With PBEsol+DMFT, we obtain for hexagonal C40 TiSi<sub>2</sub> (pressurized to 3 GPa) a calculated E<sub>g</sub> of 0.00 eV. Experimentally, TiSi2 (face-centred orthorhombic, Fddd) at ambient pressure has a band gap of 0 eV (a metal, no gap).

With RPA@r2SCAN, we obtain for Cu<sub>2</sub>C<sub>2</sub>N<sub>2</sub>SeS [Pm] (remark: doubtful: it includes the strain energy of another functional's geometry) a formation energy per atom of 0.21 eV per atom.

Calculations on CuGaO2 [Pna21] (-2.4% uniaxial strain along [001], other dimensions held) with r2SCAN yield a calculated E<sub>g</sub>^dir of 0.217 eV. In experiments on unstrained CuGaO2 (Pna21), the band gap is 1.47 eV (powder, diffuse reflectance absorption edge).

With HSE06, we obtain for Nb<sub>5</sub>Ba<sub>2</sub>O<sub>9</sub> [P4/mmm] (ε<sub>biax</sub> = +1.5% in the (100) plane) an average volume per atom of 13.5 Å³ per atom. When unstrained Nb5Ba2O9 (P4/mmm) is measured, the volume is 13.29 Å³/atom (diffraction).

With SevenNet-l3i5 (machine-learned potential), we obtain for Mn2MoMgB4 [Pmmm] (remark: without LO-TO splitting) a highest Γ-point phonon frequency of 787 cm-1.

Calculations on PtRu<sub>3</sub>Hf<sub>8</sub> [P4/mmm] with r2SCAN yield a bulk modulus B of 157 GPa.

With rSCAN, we obtain for ZnCdTe2 [P-4m2] (+1.5% uniaxial strain along [110]) a calculated E<sub>g</sub>^dir of 1.282 eV.

Calculations on SnBr<sub>2</sub> [Pnma] (-3% axial strain in the [001] direction) with MS1 yield an average electron effective mass of 0.56 m0.